[GGA-PBEsol] intermetallic Fe5CoNi4 in P2/m, (110) face, 4.3-Å-thick slab: calculated energy gap = 0.00 eV
[HSE] CrTaO4 in I41md: calculated energy gap = 3.75 eV [experiment: CrTaO4 (alloy, P42/mnm): band gap = 2.82 eV (UV-vis diffuse reflectance)]